First-principles data

Calculations on Rb3Rh9In3Sn8 intermetallic (space group #187) with r2SCAN+rVV10 yield a V/N of 25.1 Å³/atom.
Calculations on the magnesium nickel scandium oxide Mg10Ni5Sc4O21 (space group #15) with r2SCAN+U yield a V/N of 10.0 Å³/atom.
With DFT (r2SCAN), we obtain for Dy5Lu3Mg2Ir2 intermetallic (space group #216) a V/N of 26.2 Å³/atom.
Calculations on the sodium tungsten oxide NaWO3 (space group #62) with DFT (r2SCAN) yield a V/N of 11.5 Å³/atom. Experiment gives NaWO3 (Pm-3m) a volume of 11.50 Å³/atom (diffraction).